formula	space group	method	cell volume per atom [Å3/atom]	measured
K2MnF4	I4/mmm	GGA-PBEsol	16	-
cubic GeSe	-	LDA	21	GeSe (Pnma): volume 22.57 Å³/atom (diffraction)